Within GW (G₀W₀@PBE), alpha-aluminum hydride is found to have a theoretical E_gap of 4.5 eV. Experiment gives it an optical gap of 3.72 eV (powder, UV-vis diffuse reflectance absorption edge).

Within DFT-LDA, zinc-blende ZnSe in F4̄3m (biaxial ε∥ = +3%, (110) plane) is found to have a theoretical E_gap of 1.0 eV. Experimentally, unstrained ZnSe (F-43m) has a band gap of 2.7 eV (bulk).

Within LAK, Zn2STe in P-4m2 (-1.5% biaxial strain in the (001) plane) is found to have a theoretical E_gap of 1.6 eV. Measurements on unstrained ZnS0.5Te0.5 (alloy) find a band gap of 2.36 eV.

Within WC, RbO₃Br in R3m ((0001)-plane biaxial strain: +1%, cell clamped out of plane) is found to have a theoretical E_gap of 3.7 eV.